Formula  Symmetry  Case  Method  Remark  Static permittivity  experimental value
Ra2AsI  R-3m  -  r2SCAN  -  11.9  -
Cu2ZnCdV2O8  C2/m  -  r²SCAN+D3(BJ)-ATM  doubtful  15.6  -
Mg2SnSiN4  I-42m  -  r²SCAN+D3(BJ)  -  8.8  -
KMgBiCl6  P312  -  PBEsol  -  7.7  -
Bi2Ag2RbNaK2  Pm  -  r²SCAN+D3(BJ)-ATM  doubtful  13.3  -
CdBa2F6  Immm  -  r2SCAN  -  11.3  -
Lu4Sr2BaO9  R3  -  r2SCAN  -  22.4  -
AlGa3S2Se4  Cm  -  r2SCAN  -  7.4  -
Li3ClI2  Imm2  +0.75% equibiaxial strain in (001)  r2SCAN  -  5.1  -
AgBSeS  Cc  -  PBEsol  -  10.7  -
SnIn2MgO6  R3  +1% [1-100] uniaxial strain, lateral dimensions fixed  r2SCAN  -  11.5  -
ScY3O6  R-3  under uniaxial strain of +1% in the [11-20] direction  PBEsol  -  14.0  -
Cs2SrZn2SeS3  Cm  -  r2SCAN  -  9.4  -
AlCuS2  P63/mmc  -  GAM  -  11.0  AlCuS2 (I-42d): static permittivity = 7.78 (average over crystal directions)
CaSr3S4  P4/mmm  +3% biaxial strain in the (100) plane, other dimensions held  PBEsol  -  14.6  -
Ca4S3Se  P4/mmm  at 1.5 GPa  r2SCAN  -  10.6  -
AgYSSe  R-3m  -  r2SCAN  -  20.0  -
Cd2CaCs2S4  C2/m  under uniaxial strain of -1.2% in the [100] direction  r2SCAN  -  10.3  -
ZnCdCs2F6  Fm-3m  -  GAM  -  8.8  -
chalcopyrite AlAgS2  I-42d  under uniaxial strain of +1% in the [001] direction  r2SCAN  -  7.6  -
CaO2  C2/c  under uniaxial strain of +2% in the [010] direction  r²SCAN+D4  -  8.9  -
Mg2TeS  Cm  -  r2SCAN  -  7.1  -
RhNaTe2  R-3m  -  r2SCAN  doubtful  19.8  -
Bi2InS4Cl  C2/m  -  r2SCAN  -  35.8  -